DFT results

C15 LuFe2 (space group Fd-3m) by PBE+D3 → volume per atom 14.6 Å³ per atom
Ga₄Mn (space group Im-3m) by r2SCAN meta-GGA → unit-cell parameter a 5.569 Å; vs observed: a = 5.596 Å (cubic PtHg4 type, 300 K, powder X-ray diffraction)
NaAsSe2 (space group Pbca) by BLYP → volume per atom 30.8 Å³ per atom; vs observed: volume = 26.13 Å³/atom (diffraction)
tetragonal SnO by r2SCAN, corrected for spin-orbit coupling → theoretical energy band gap 0.36 eV; vs observed: band gap = 0.7 eV
GaBr₃ (space group P2₁/c) by GGA-PBEsol → volume per atom 34.2 Å³ per atom; vs observed: volume = 32.76 Å³/atom (diffraction)
SnGa₄Se₇ (space group Pc) by LAK → volume per atom 28.4 Å³ per atom; vs observed: volume = 26.25 Å³/atom (293 K, diffraction)
rock-salt LiI by r2SCAN+rVV10 → ε_s 13.7; vs observed: static permittivity = 16.85
La3CuGeSe7 (space group P63) by r2SCAN meta-GGA → enthalpy of formation -1.64 eV atom⁻¹
rhombohedral TaAgO₃ (space group R3c) by GGA-PBEsol → volume per atom 12.0 Å³ per atom; vs observed: volume = 12.10 Å³/atom (diffraction)
C15 Co₂Nb by r2SCANh → volume per atom 13.1 Å³ per atom; vs observed: volume = 12.95 Å³/atom (diffraction)
CdI2-type GeI2 (space group P-3m1) by HSE06 hybrid DFT → theoretical energy band gap 2.66 eV; vs observed: band gap = 2.59 eV (optical measurement)
ZnSeO₃ (space group Pbca) by revTPSS → volume per atom 13.8 Å³ per atom; vs observed: volume = 13.40 Å³/atom (diffraction)
A15 IrNb₃ by GGA-PBEsol → net magnetization 0.00 μ_B/atom
MnI₂ (space group P-3m1) by r2SCAN+D4 → volume per atom 34.0 Å³ per atom
claudetite (As₂O₃) by GGA-PBEsol → enthalpy of formation -1.22 eV atom⁻¹; vs observed: formation enthalpy = -654.8 kJ/mol, or -1.357 eV/atom (monoclinic (claudetite), 298 K)
SnZnSb₂ (space group I-42d) by revPBE+D3 → theoretical energy band gap 0.00 eV; vs observed: band gap = 0.4 eV (chalcopyrite)